Calculated properties

At the PET-OMat-S (machine-learned potential) level, RhCo4 [I4/m] shows an elastic constant C44 of 126.3 GPa, a highest zone-centre vibration of the computed cell of 225.8 cm⁻¹, a Poisson's ratio (Hill average) of 0.255, a longitudinal speed of sound in a polycrystal of 5.123 km/s, a transverse speed of sound in a polycrystal of 2.937 km/s and an elastic Debye temperature of 428.3 K.
According to r2SCAN, rutile SnO2 [P4_2/mnm] has an elastic constant C44 of 99.99 GPa, a Poisson's ratio (Hill average) of 0.295, a longitudinal speed of sound in a polycrystal of 7.032 km/s, a transverse speed of sound in a polycrystal of 3.793 km/s and an elastic Debye temperature of 548.5 K. Experiment gives it a C44 of 103.1 GPa (cassiterite (rutile structure), 298 K), a Poisson's ratio of 0.29 (single crystal, Voigt-Reuss-Hill average of ultrasonic elastic constants), a longitudinal speed of sound of 6.95 km/s (cassiterite), a transverse speed of sound of 3.75 km/s (polycrystal, ultrasonic) and a Debye temperature of 555 K (single crystal, from elastic constants, from ultrasonic elastic constants).
According to SevenNet-l3i5 (machine-learned potential), VZn2S4 [I-4] has an elastic constant C44 of 25.69 GPa, a highest zone-centre vibration of the computed cell of 365.1 cm⁻¹, a Poisson's ratio (Hill average) of 0.275, a longitudinal speed of sound in a polycrystal of 4.367 km/s, a transverse speed of sound in a polycrystal of 2.434 km/s and an elastic Debye temperature of 290.2 K.
At the SevenNet-0 (machine-learned potential) level, ZnHg5Se2Te4 [P3m1] shows an elastic constant C44 of 7.95 GPa, a highest zone-centre vibration of the computed cell of 184.2 cm⁻¹, a Poisson's ratio (Hill average) of 0.388, a longitudinal speed of sound in a polycrystal of 2.586 km/s, a transverse speed of sound in a polycrystal of 1.105 km/s and an elastic Debye temperature of 115.2 K.
According to PET-OMat-S+D3(BJ) (machine-learned potential), AgPN2 [I-42d] has an elastic constant C44 of 105.8 GPa, a highest zone-centre vibration of the computed cell of 1068 cm⁻¹, a Poisson's ratio (Hill average) of 0.306, a longitudinal speed of sound in a polycrystal of 6.870 km/s, a transverse speed of sound in a polycrystal of 3.630 km/s and an elastic Debye temperature of 543.7 K.
According to PET-OMat-S (machine-learned potential), Pt4IrCoMn2 [P4/mmm] (1 + 1 superlattice) has an elastic constant C44 of 140.7 GPa, a Poisson's ratio (Hill average) of 0.135, a longitudinal speed of sound in a polycrystal of 3.972 km/s, a transverse speed of sound in a polycrystal of 2.581 km/s and an elastic Debye temperature of 348.2 K.
At the MACE-MPA-0 (machine-learned potential) level, Al2Ni2Ti [R3m] shows an elastic constant C44 of 34.29 GPa, a highest zone-centre vibration of the computed cell of 302.9 cm⁻¹, a Poisson's ratio (Hill average) of 0.390, a longitudinal speed of sound in a polycrystal of 5.350 km/s, a transverse speed of sound in a polycrystal of 2.269 km/s and an elastic Debye temperature of 321.8 K.
At the PET-OMAD-S (machine-learned potential) level, Pd4Nb [I4/m] shows an elastic constant C44 of 100.8 GPa, a Poisson's ratio (Hill average) of 0.338, a longitudinal speed of sound in a polycrystal of 5.115 km/s, a transverse speed of sound in a polycrystal of 2.530 km/s and an elastic Debye temperature of 343.4 K.
According to MACE-MPA-0 (machine-learned potential), Sn2Zn3Co2Mg [P3m1] has an elastic constant C44 of 34.41 GPa, a highest zone-centre vibration of the computed cell of 273.1 cm⁻¹, a Poisson's ratio (Hill average) of 0.334, a longitudinal speed of sound in a polycrystal of 4.505 km/s, a transverse speed of sound in a polycrystal of 2.251 km/s and an elastic Debye temperature of 297.1 K.
According to MACE-MPA-0 (machine-learned potential), Zn2Cu2Ge [P-3m1] has an elastic constant C44 of 29.76 GPa, a highest zone-centre vibration of the computed cell of 204.2 cm⁻¹, a Poisson's ratio (Hill average) of 0.362, a longitudinal speed of sound in a polycrystal of 4.109 km/s, a transverse speed of sound in a polycrystal of 1.912 km/s and an elastic Debye temperature of 259.0 K.
According to EAM (force field), CuTaTi [P4/nmm] has an elastic constant C44 of 70.43 GPa, a highest zone-centre vibration of the computed cell of 243.2 cm⁻¹, a Poisson's ratio (Hill average) of 0.333, a longitudinal speed of sound in a polycrystal of 3.994 km/s, a transverse speed of sound in a polycrystal of 1.997 km/s and an elastic Debye temperature of 263.8 K.
According to r2SCAN, Pb2Sr [P-3m1] has an elastic constant C44 of 22.12 GPa, a Poisson's ratio (Hill average) of 0.297, a longitudinal speed of sound in a polycrystal of 2.624 km/s, a transverse speed of sound in a polycrystal of 1.410 km/s and an elastic Debye temperature of 143.2 K.
At the PET-OMAD-S (machine-learned potential) level, Pd4W [I4/m] shows an elastic constant C44 of 124.3 GPa, a highest zone-centre vibration of the computed cell of 223.1 cm⁻¹, a Poisson's ratio (Hill average) of 0.329, a longitudinal speed of sound in a polycrystal of 5.045 km/s, a transverse speed of sound in a polycrystal of 2.548 km/s and an elastic Debye temperature of 348.5 K.
At the PET-OMat-S (machine-learned potential) level, Al4FeCo [P4/mmm] shows an elastic constant C44 of 138.7 GPa, a highest zone-centre vibration of the computed cell of 440.8 cm⁻¹ and a Poisson's ratio (Hill average) of 0.283.
According to PET-OMat-S (machine-learned potential), Au3RhTi2 [P4mm] has an elastic constant C44 of 72.17 GPa, a highest zone-centre vibration of the computed cell of 250.4 cm⁻¹ and a Poisson's ratio (Hill average) of 0.401.
At the MACE-MPA-0 (machine-learned potential) level, MnZr4 [I4/m] shows an elastic constant C44 of 17.43 GPa, a Poisson's ratio (Hill average) of 0.384, a longitudinal speed of sound in a polycrystal of 4.285 km/s, a transverse speed of sound in a polycrystal of 1.862 km/s and an elastic Debye temperature of 228.9 K.
According to MEAM (force field), NiCoMn6 [P-6m2] (1 + 1 superlattice) has an elastic constant C44 of 35.13 GPa, a Poisson's ratio (Hill average) of 0.362, a longitudinal speed of sound in a polycrystal of 5.225 km/s, a transverse speed of sound in a polycrystal of 2.432 km/s and an elastic Debye temperature of 355.8 K.
At the PET-OMat-S (machine-learned potential) level, VCuIn [P4/nmm] shows an elastic constant C44 of 69.82 GPa, a highest zone-centre vibration of the computed cell of 305.2 cm⁻¹, a Poisson's ratio (Hill average) of 0.290, a longitudinal speed of sound in a polycrystal of 4.834 km/s, a transverse speed of sound in a polycrystal of 2.628 km/s and an elastic Debye temperature of 348.6 K.
According to PET-MAD-S 1.6+D3(BJ) (machine-learned potential), Zn4SSeTe2 [I-4] has an elastic constant C44 of 37.88 GPa, a Poisson's ratio (Hill average) of 0.296, a longitudinal speed of sound in a polycrystal of 4.182 km/s, a transverse speed of sound in a polycrystal of 2.252 km/s and an elastic Debye temperature of 259.0 K.
According to Stillinger-Weber (force field), Cd2Hg2S2TeSe [R3m] (1 + 1 superlattice) has an elastic constant C44 of 22.10 GPa, a highest zone-centre vibration of the computed cell of 353.7 cm⁻¹, a Poisson's ratio (Hill average) of 0.309, a longitudinal speed of sound in a polycrystal of 3.563 km/s, a transverse speed of sound in a polycrystal of 1.872 km/s and an elastic Debye temperature of 205.8 K.
According to SevenNet-l3i5 (machine-learned potential), GaAl4Co4Ge [P-3m1] (1 + 1 superlattice) has an elastic constant C44 of 68.55 GPa, a Poisson's ratio (Hill average) of 0.309, a longitudinal speed of sound in a polycrystal of 6.436 km/s, a transverse speed of sound in a polycrystal of 3.384 km/s and an elastic Debye temperature of 471.7 K.
At the MACE-MPA-0 (machine-learned potential) level, HfFeIr2Co2AlGa [P-4m2] (1 + 1 superlattice) shows an elastic constant C44 of 110.8 GPa, a highest zone-centre vibration of the computed cell of 310.1 cm⁻¹, a Poisson's ratio (Hill average) of 0.351, a longitudinal speed of sound in a polycrystal of 4.945 km/s, a transverse speed of sound in a polycrystal of 2.367 km/s and an elastic Debye temperature of 329.1 K.
At the LDA level, SnAlAg2Co4 [P4/mmm] (1 + 1 superlattice) (remark: doubtful) shows an elastic constant C44 of 133.4 GPa, a magnetocrystalline anisotropy (positive for an easy axis) of 0.004 meV/atom, a magnetocrystalline anisotropy per volume (positive for an easy axis) of 0.049 MJ/m³, an orbital moment of the most magnetic element of 0.043 μB, a Poisson's ratio (Hill average) of 0.383 and a longitudinal speed of sound in a polycrystal of 5.022 km/s.
At the MACE-MPA-0 (machine-learned potential) level, BiInMnZr3Hf3 [P-6] (1 + 1 superlattice) (remark: doubtful: it relaxed to a cell whose proportions differ from the given one's by over 8%) shows an elastic constant C44 of 62.27 GPa, a highest zone-centre vibration of the computed cell of 223.1 cm⁻¹, a Poisson's ratio (Hill average) of 0.309, a longitudinal speed of sound in a polycrystal of 3.992 km/s, a transverse speed of sound in a polycrystal of 2.097 km/s and an elastic Debye temperature of 250.0 K.